DFT results

r2SCAN meta-GGA predicts that Ti4CN (I-4m2, No. 119) has a density of electronic states g(E) within roughly 0.4 eV on either side of the Fermi level of 0.519 states/eV per atom. MS2 gives AgNiPdSn (P3m1) a density of electronic states g(E) within roughly 0.4 eV on either side of the Fermi level of 0.455 states/eV per atom. DFT (PBE) predicts that Sn2AuSb2 (Pban, No. 50) (2 + 2 superlattice) has a density of electronic states g(E) within roughly 0.4 eV on either side of the Fermi level of 0.535 states/eV per atom. revTPSS predicts that W2Ti2CN (Imm2, No. 44) has a density of electronic states g(E) within roughly 0.4 eV on either side of the Fermi level of 0.684 states/eV per atom. rVV10 predicts that PdPtTe4 (P2/m, No. 10) has a density of electronic states g(E) within roughly 0.4 eV on either side of the Fermi level of 0.437 states/eV per atom. DFT (PBEsol) predicts that FeB (Pnma) has a density of electronic states g(E) within roughly 0.4 eV on either side of the Fermi level of 0.781 states/eV per atom, a spin polarisation in the vicinity of the Fermi level of -65.50 % and a largest atomic spin magnetic moment of 1.131 μB. As measured, FeB (Pnma) has an ordered moment of 1.1 μB (for Fe, 4 K, magnetisation). DFT (PBEsol) predicts that ordered Ba0.5Sr0.5PtAs0.5P0.5 (P-3m1, No. 164) (2 + 2 superlattice) has a density of electronic states g(E) within roughly 0.4 eV on either side of the Fermi level of 0.537 states/eV per atom. PW91 predicts that HfTaNb2C4 (P-6m2) (1 + 1 superlattice) has a density of electronic states g(E) within roughly 0.4 eV on either side of the Fermi level of 0.323 states/eV per atom. DFT (PBEsol) predicts that In3AlN2Sb2 (Pmm2) has a density of electronic states g(E) within roughly 0.4 eV on either side of the Fermi level of 0.331 states/eV per atom. DFT (PBEsol) predicts that Ta4GeSi7 (Imm2) has a density of electronic states g(E) within roughly 0.4 eV on either side of the Fermi level of 0.283 states/eV per atom. r²SCAN+rVV10 predicts that ordered Hf0.5Zr0.5C (C2/m, No. 12) has a density of electronic states g(E) within roughly 0.4 eV on either side of the Fermi level of 0.133 states/eV per atom. MS2 predicts that Ta4Si3Ge (Pmmm) has a density of electronic states g(E) within roughly 0.4 eV on either side of the Fermi level of 0.421 states/eV per atom. DFT (PBEsol) gives Fe2Ni2Co (P4/m) (1 + 1 superlattice) (remark: doubtful: the average over energy may be far from the value at the Fermi level itself, and can even change the other way) a density of electronic states g(E) within roughly 0.4 eV on either side of the Fermi level of 0.929 states/eV per atom and a spin polarisation in the vicinity of the Fermi level of -38.25 %. DFT (PBE) predicts that CoB (Cmcm) has a density of electronic states g(E) within roughly 0.4 eV on either side of the Fermi level of 0.468 states/eV per atom. DFT (PBE) gives Ni2PtFe (P2/m, No. 10) a density of electronic states g(E) within roughly 0.4 eV on either side of the Fermi level of 1.095 states/eV per atom, a spin polarisation in the vicinity of the Fermi level of -59.36 % and a largest atomic spin magnetic moment of 2.877 μB. DFT (PBE) gives ordered Ta0.5Nb0.5As0.25P0.75 (Pm, No. 6) (2 + 2 superlattice) a density of electronic states g(E) within roughly 0.4 eV on either side of the Fermi level of 0.237 states/eV per atom. PBE+rVV10L predicts that TaNbCS (Imm2) has a density of electronic states g(E) within roughly 0.4 eV on either side of the Fermi level of 0.200 states/eV per atom. DFT-LDA gives orthorhombic PdGe a density of electronic states g(E) within roughly 0.4 eV on either side of the Fermi level of 0.304 states/eV per atom. rev-vdW-DF2 gives MoTaSe2S2 (P3m1, No. 156) (4 + 4 superlattice) a density of electronic states g(E) within roughly 0.4 eV on either side of the Fermi level of 0.365 states/eV per atom. r2SCAN meta-GGA gives NiCoSSe (P3m1, No. 156) (1 + 1 superlattice) a density of electronic states g(E) within roughly 0.4 eV on either side of the Fermi level of 0.699 states/eV per atom. DFT (PBEsol) gives TlRbYb2S2Se2 (R3m, No. 160) (1 + 1 superlattice) a density of electronic states g(E) within roughly 0.4 eV on either side of the Fermi level of 1.337 states/eV per atom. revTPSS predicts that SnMgAg2Y2 (P3m1, No. 156) (1 + 1 superlattice) has a density of electronic states g(E) within roughly 0.4 eV on either side of the Fermi level of 0.685 states/eV per atom. DFT (PBE) predicts that Cu (Fm-3m) has a density of electronic states g(E) within roughly 0.4 eV on either side of the Fermi level of 0.303 states/eV per atom, a free-carrier plasma energy averaged over all directions of 8.931 eV and a ⟨ρλ⟩ (orientational average) of 6.771 10⁻¹⁶ Ω m². As measured, Cu (Fm-3m) has a plasma energy of 8.88 eV (Drude fit to measured dielectric function). DFT (PBE) predicts that BiPd4As2PBr4 (P1, No. 1) (1 + 1 superlattice) has a density of electronic states g(E) within roughly 0.4 eV on either side of the Fermi level of 0.369 states/eV per atom.